hexagonal TiMoS$_4$ (P-6m2, #187)
functional: rev-vdW-DF2
lattice constant a: 3.239 Å
lattice constant c: 12.12 Å

tetragonal AuAg$_2$Sn (I-4m2, #119), Pt at the Ag position (site 1 of 2), 1 in 16
functional: DFT (r2SCAN)
lattice constant a: 4.376 Å
lattice constant c: 7.878 Å
mean distance from the doped site to its 12 nearest neighbours: 2.970 Å
change in volume per atom: -0.295 %

orthorhombic Sr$_2$Pd$_3$InGe$_4$ (C222, #21), Sb at the Ge position (site 2 of 3), 1 in 12
functional: DFT (r2SCAN)
lattice constant a: 6.205 Å
lattice constant b: 6.233 Å
lattice constant c: 10.87 Å
mean distance from the doped site to its 4 nearest neighbours: 2.657 Å
change in volume per atom: 1.671 %

YZr$_2$Ga, (110) slab, about 8 Å thick (on the ordered crystal's own axes)
functional: DFT-PBEsol
lattice constant a: 4.151 Å
lattice constant b: 10.47 Å
mean distance to the nearest neighbour: 2.823 Å
height between the outermost atoms: 7.594 Å

α-PbO2-type SnO2 (Pbcn)
functional: hybrid DFT (HSE06)
lattice constant a: 4.727 Å
lattice constant b: 5.741 Å
lattice constant c: 5.231 Å
density: 7.051 g/cm³
mean distance to the nearest neighbour: 2.032 Å
mean distance from Sn to its 6 nearest neighbours: 2.066 Å
lab value: a = 4.714, b = 5.727, c = 5.214 Å (powder, X-ray diffraction, on the paper's own axes); SnO2 (cassiterite, P42/mnm): density = 7.02 g/cm³

hexagonal Ag$_6$InSb (P-6m2, #187)
functional: DFT (r2SCAN)
lattice constant a: 6.052 Å
lattice constant c: 4.779 Å

NiAs-type AlAs (P63/mmc), Be substituting for Al, 1 in 18
functional: DFT (r2SCAN)
lattice constant a: 3.754 Å
lattice constant c: 5.861 Å
mean distance from the doped site to its 6 nearest neighbours: 2.569 Å
change in volume per atom: -1.008 %

orthorhombic La$_2$ZrO$_5$ (Cmcm, #63), Y at the La position, 1 in 8
functional: hybrid DFT (HSE06)
lattice constant a: 4.195 Å
lattice constant b: 11.87 Å
lattice constant c: 11.14 Å
mean distance from the doped site to its 6 nearest neighbours: 2.309 Å
change in volume per atom: -1.485 %

tetragonal AgCuCdSiTe$_4$ (I-4, #82), vanadium at the Si position, 1 in 5
functional: DFT (r2SCAN)
lattice constant a: 6.259 Å
lattice constant c: 12.16 Å
mean distance from the doped site to its 4 nearest neighbours: 2.593 Å
change in volume per atom: 0.282 %

hexagonal Co$_3$N, Al at the Co position, 1 in 18
functional: DFT (r2SCAN)
lattice constant a: 4.548 Å
lattice constant c: 4.295 Å
mean distance from the doped site to its 2 nearest neighbours: 1.986 Å
change in volume per atom: 1.386 %

CaSc2MoO6 (R3)
functional: DFT (r2SCAN)
remark: doubtful: the cell's symmetry or starting geometry may have kept it from a lower structure
lattice constant a: 5.414 Å
lattice constant c: 14.42 Å

In3Se4 (R-3m)
functional: rVV10
lattice constant a: 4.100 Å
lattice constant c: 38.16 Å
lab value: a = 3.964, c = 39.59 Å (layered rhombohedral)